| compound | symmetry | system | lab value | functional | remark | result |
|---|---|---|---|---|---|---|
| ordered ZnSe0.375Te0.625 | Cm, #8 | Bi-for-Te substitution (Bi_Te) (site 5 of 5), 5% Bi | - | HSE | - | calculated width of the largest electronic gap close to EF 1.223 eV; calculated energy gap between occupied and unoccupied states 0.000 eV |
| TiGaAl | I41/amd | Mn substituting for Ti, 1 in 8 | - | LDA | doubtful: it includes the strain energy of another functional's geometry | substitutional energy 1.63 eV |
| NbCoP | P31m, #157 | neutral Nb monovacancy (V_Nb), 27-atom cell, from the pure elements | - | HSE | doubtful: it includes the strain energy of another functional's geometry | formation energy 2.08 eV |
| VPdAu(110) surface | I4mm, #107 | 9.7 Å film | - | HSEsol | doubtful: it includes the strain energy of another functional's geometry | surface energy σ 1.84 J/m^2 |
| ordered Ga0.4Al0.6 | R-3m, #166 | Sn-for-Al substitution (Sn_Al) (next to 6 Al and 6 Ga), 1 in 21 | - | HSEsol | - | DOS near EF (about ±0.4 eV) 0.329 states/eV per atom |
| Zr6MoRh | I4/mmm, #139 | - | - | PET-OMAD-S (machine-learned potential) | - | formation energy from the elements -0.21 eV per atom |
| CaAu2Ge2 | I4/mmm | - | - | HSEsol | - | DOS near EF (about ±0.4 eV) 0.261 states/eV per atom |
| Sc2CuAg3Al6 | P-6m2, #187 | - | - | GGA-PBEsol | - | formation energy from the elements -0.26 eV per atom |
| Mg3NiO4 | Pm-3m, #221 | Pd-for-Ni substitution (Pd_Ni), 1 in 8 | - | optPBE-vdW | doubtful: it includes the strain energy of another functional's geometry | substitutional energy 1.66 eV |
| gamma-Si3N4 | - | Pt-for-Si substitution (Pt_Si) (6-fold site), 16.7% Pt | undoped Si3N4 (c (cubic), Fd-3m): band gap = 4.8 eV | GGA-PBEsol | - | calculated width of the largest electronic gap close to EF 2.154 eV; calculated energy gap between occupied and unoccupied states 2.154 eV |
| CsRb4I5 | R-3m | - | - | GGA-PBEsol | - | minimum optical phonon frequency ω_min at the Γ point (imaginary modes negative) 23.15 1/cm |
| ordered PbSe0.375Te0.625 | P2/m, #10 | neutral Pb monovacancy (V_Pb) (site 3 of 5), 32-atom cell, from the pure elements | - | HSE | doubtful: it includes the strain energy of another functional's geometry | formation energy 2.27 eV |
| In3Ga3Al2P8 | Pm, #6 | neutral P monovacancy (V_P) (site 5 of 8), 32-atom cell | - | DSH | doubtful | net magnetic moment of the simulation cell (spin only) 0.500 Bohr magnetons; largest local magnetic moment (spin contribution) 0.048 Bohr magnetons |
| Ca4La2As3O2(101) surface | I4/mmm, #139 | 4.4 Å film | - | r²SCAN | - | average distance from each atom to its closest neighbor 2.476 Å; film thickness t from the outermost nuclear positions 3.755 Å; shortest interatomic distance 2.274 Å |
| GeS2 | Fdd2, #43 | Sn-for-Ge substitution (Sn_Ge) (site 1 of 2), 1 in 12 | - | GGA-PBEsol | - | substitutional energy 0.04 eV |
| Nb2MoNi | P4/mmm, #123 | - | - | r²SCAN | - | length of lattice vector a 3.220 Å; lattice parameter c 5.993 Å; volumetric mass density 9.098 g/cm3; average distance from each atom to its closest neighbor 2.717 Å; shortest interatomic distance 2.709 Å |
| Sc2RhGa3 | P6_3/mmc, #194 | Zn-for-Ga substitution (Zn_Ga), 1 in 18 | - | GGA-PBEsol | - | substitutional energy 0.31 eV |
| Y6AuAg5(001) surface | P2/m, #10 | 15.2 Å film | - | PET-OMat-S (machine-learned potential) | - | surface energy σ 0.85 J/m^2 |
| BaGa2Ge2 | I4/mmm | - | - | GGA-PBEsol | - | DOS near EF (about ±0.2 eV) 0.381 states/eV per atom; single-crystal elastic constant C11 56.20 GPa; single-crystal elastic constant C12 56.48 GPa; single-crystal elastic constant C13 43.25 GPa; single-crystal elastic constant C33 63.17 GPa; single-crystal elastic constant C44 9.40 GPa |
| SrCu2Sn(11-20) surface | R-3m, #166 | 8.9 Å film | - | GGA-PBEsol | - | DOS near EF (about ±0.2 eV) 0.369 states/eV per atom |
| GaAlSeS | P-3m1, #164 | two-dimensional crystal, 4 layers | - | LDA | - | EA 4.69 eV |
| LaAu2ZnGa | I-4m2 | Ni substituting for Au, 1 in 10 | - | r²SCAN+rVV10 | - | DOS near EF (about ±0.4 eV) 0.582 states/eV per atom |
| Cs4Tl4Te4SeS | P-1, #2 | - | - | PET-OMAD-S (machine-learned potential) | - | average volume per atom 41.5 Å³ per atom |
| Rb2GeClBr3(100) surface | Immm, #71 | 12.9 Å film | - | HSE | - | valence band maximum below the vacuum level 5.16 eV |
| AgNb3O8 | Cm | As substituting for O (site 7 of 8), 1 in 24 | - | GGA-PBEsol | doubtful | net magnetic moment of the simulation cell (spin only) 0.236 Bohr magnetons; largest local magnetic moment (spin contribution) 0.029 Bohr magnetons |
| TiNbRu2 | P4/mmm, #123 | - | - | PET-OMAD-S (machine-learned potential) | - | G_Hill 74.93 GPa; Young's modulus E in the Hill approximation 202.2 GPa; single-crystal elastic constant C11 331.0 GPa; single-crystal elastic constant C12 140.7 GPa; single-crystal elastic constant C13 189.8 GPa; single-crystal elastic constant C33 314.0 GPa |
| SrFe2ZrO6 | Pmn2_1, #31 | - | - | GGA-PBEsol | not the ground state | net magnetic moment μ 0.61 μB/atom |
| orthorhombic SrCuO2(100) surface | - | 3.6 Å film | SrCuO2 (Cmcm): optical gap = 1.42 eV (roughly, for light polarised along the Cu–O chains, at 300 K, by optical absorption and photoreflectance, on a single crystal) | r²SCAN | - | calculated band-gap energy 0.00 eV |
| Li6TaNbO8 | P-1, #2 | - | - | r²SCAN | - | mh* (harmonic average over directions) 1.311 m_0 |
| Co2Ga2Ge | P-3m1, #164 | - | - | GGA-PBEsol | - | DOS near EF (about ±0.4 eV) 0.632 states/eV per atom |
| ScPd2Zn3 | P6/mmm, #191 | - | - | WC | - | DOS near EF (about ±0.4 eV) 0.546 states/eV per atom |
| Ba2GaBi5 | I4mm | Sb substituting for Bi (12-fold site), 1 in 20 | - | r²SCAN | doubtful: it includes the strain energy of another functional's geometry | substitutional energy -0.49 eV |